Calculated properties

evGW0@PBEsol predicts that MgZnGeSe2S2 (space group C2) has a calculated electronic band gap of 3.11 eV.
HSE predicts that Cu2SbTe (space group P-6m2) has a calculated electronic band gap of 0.00 eV.
GGA-PBEsol gives KB3S5 (space group P1) (uniaxially strained by +2.4% along [010], zero transverse strain) a calculated electronic band gap of 2.48 eV.
LDA predicts that Li2Mg2AsP (space group P-4m2) (superlattice, 2/2 stacking) has a calculated electronic band gap of 1.49 eV.
HSE gives the silver tungsten sulfide Ag2WS4 (space group I-42m) (under uniaxial strain of +1% in the [100] direction) a calculated electronic band gap of 1.97 eV.
EV93 predicts that monoclinic WP2 (shear strain of +1.8% between the [100] and [010] directions) has a calculated electronic band gap of 0.00 eV. When unstrained WP2 (Cmc21) is measured, the band gap is 0 eV (a metal, no gap).
WC predicts that intermetallic PtAl3 (space group P-3m1) has a calculated electronic band gap of 0.00 eV.
TM predicts that In2Ga4PAs5 (space group Pmm2) (uniaxially strained by -3.6% along [001], zero transverse strain) has a calculated electronic band gap of 0.71 eV.
HSE gives K2In2SiGe3O12 (space group P1) a calculated electronic band gap of 4.59 eV.
HSE predicts that super-Cmcm InSb (under uniaxial strain of +2.4% in the [001] direction) has a calculated electronic band gap of 0.00 eV. In the lab, unstrained InSb (sphalerite, F-43m) shows a band gap of 0.18 eV (at Γ).
r2SCAN+rVV10 predicts that Hf2TiGeO8 (space group Cmmm) (in the Hf2SnGeO8 lattice) has a calculated electronic band gap of 1.96 eV.
HSE gives Hg4MgZnSe4Te2 (space group C222) a calculated electronic band gap of 0.49 eV.